{"compound": "CuNb2S5O", "space_group": "P1, #1", "system": "uniaxial strain ε = +3% along [010]", "method": "r2SCAN-L", "density of electronic states g(E) within roughly 0.2 eV on either side of the Fermi level [states/eV per atom]": 0.309}
{"compound": "ZrS2", "space_group": "P6_3mc, #186", "system": "uniaxial strain ε = +1% along [11-20]", "measured": "unstrained ZrS2 (1T, P-3m1): band gap 1.7 eV", "method": "LDA", "calculated bandgap energy [eV]": 0.99}